Formula, Symmetry, System, Method, Calculated E_gap [eV], lab value
monoclinic H2KN, "P2_1/m, no. 11", -, DFT-PBEsol, 2.0, -
Al2CS, "R-3m, no. 166", "(11-20) facet, 9.6 Å thick layer", DFT-PBE, 0.1, -
BrIn, "Cmcm, no. 63", "nanosheet, 1 monolayer", PBE0@PBE, 3.9, "bulk BrIn (Cmcm): band gap 2.13 eV (single crystal, 2 K, wavelength-modulated absorption)"
akimotoite (MgO3Si), -, -, PBE+D3(BJ), 6.5, "MgO3Si (enstatite, Pbca): band gap 8.8 eV (300 K, normal-incidence specular reflectance)"
W, Im-3m, "(111) surface, 7.3 Å film", r2SCAN+rVV10, 0.0, "bulk W (Im-3m): band gap 0 eV (a metal, no gap)"
CrSiTe3, "R-3, no. 148", -, rev-vdW-DF2, 0.4, "band gap 0.4 eV (layered rhombohedral R-3, single crystal, 300 K, UV-visible absorption)"
N5Nb3, "Cmcm, no. 63", "(001) facet, 5.2 Å thick layer", DFT-PBE, 0.5, -
cubic NSc, -, "(001) facet, 4.5 Å thick layer", DFT-PBEsol, 0.4, "bulk NSc (rock salt, Fm-3m): band gap 1.2 eV (ARPES)"